Computed values

HfSnO₄ (hafnium tin oxide) in Cmmm, No. 65, (001)-plane biaxial strain: +3%, cell clamped out of plane by LDA => computed direct gap E_g,dir 2.019 eV
CdHgO2 in P4/mmm, +1.6% biaxial strain in the (001) plane by PBE+D3(BJ) => density of electronic states g(E) within roughly 0.2 eV on either side of the Fermi level 0.157 states/eV per atom, average Fermi velocity 3.797 10⁵ m/s
tetragonal BaTiO₃ by GW (G0W0 from PBE) => computed band gap 3.32 eV [experiment: band gap 3.55 eV (polycrystal, optical band gap)]
4H-SiC in P63mc, +0.75% biaxial strain in the (0001) plane by PBE => volume per atom 10.6 A^3/atom [experiment: unstrained SiC (R3m): volume 10.33 Å³/atom (diffraction)]
WTa₃Si₂Ge₂ in Pm, No. 6 by SevenNet-0 (machine-learned potential) (remark: doubtful: it relaxed to a cell whose proportions differ from the given one's by over 8%) => lowest zone-center optical phonon frequency (negative if imaginary) 70.29 cm-1
Al₂PAs in R3m, No. 160 by PET-OMAD-S (machine-learned potential) => volume per atom 21.6 A^3/atom
B1 CsI by MACE-MPA-0 (machine-learned potential) (remark: without LO-TO splitting) => top zone-centre optical mode 64 cm-1 [experiment: CsI (Pm-3m): highest zone-centre phonon 63.71 cm⁻¹ (measured phonon dispersion)]
Ti2MnOs in Fm-3m, at 6 GPa by SevenNet-0 (machine-learned potential) => volume per atom 13.7 A^3/atom
TlInS₂ (thallium indium sulfide) in R3̄m, No. 166 by PBE => computed direct gap E_g,dir 1.157 eV [experiment: TlInS2 (layered, C2/c): smallest direct gap 2.58 eV (10 K, absorption and reflection spectroscopy)]
TiMoN (titanium molybdenum nitride) in I4̄m2, No. 119, ε_[001] = -1%, uniaxial by PBEsol => volume per atom 11.6 A^3/atom
B1 ZnO, (111) plane strained biaxially by +2% by PBE => computed direct gap E_g,dir 1.554 eV [experiment: unstrained ZnO (wurtzite, P63mc): band gap 3.37 eV (bulk)]
CdF₂ (cadmium fluoride), two-dimensional (2D) nanosheet, under an in-plane biaxial strain of +3% by LDA => energy difference ΔE with respect to the unstrained lattice 10.39 meV per atom, average in-plane stress σ_2D (+ tensile, − compressive) 1.842 N/m
AuCrTe2 in P-3m1, +1% biaxial strain in the (11-20) plane by PBE => net magnetization 0.80 μB/atom
intermetallic MnFePt₃Ni₃ in P4̄m2, No. 115, (001) plane strained biaxially by +1.5% by PBE => (001) out-of-plane strain -1.657 %
AgCuCl₂ (silver copper chloride) in P3m1, No. 156 by PBE => unit-cell parameter a 3.938 angstrom, lattice parameter c 6.913 angstrom, mass density 4.334 g/cc, mean nearest-neighbour (NN) spacing 2.392 angstrom, shortest Cu nearest-neighbour distance 2.311 angstrom, longest Cu–neighbour distance in the first coordination sphere 2.391 angstrom
HfCrCN in P3m1, No. 156 by PBE => computed band gap 0.00 eV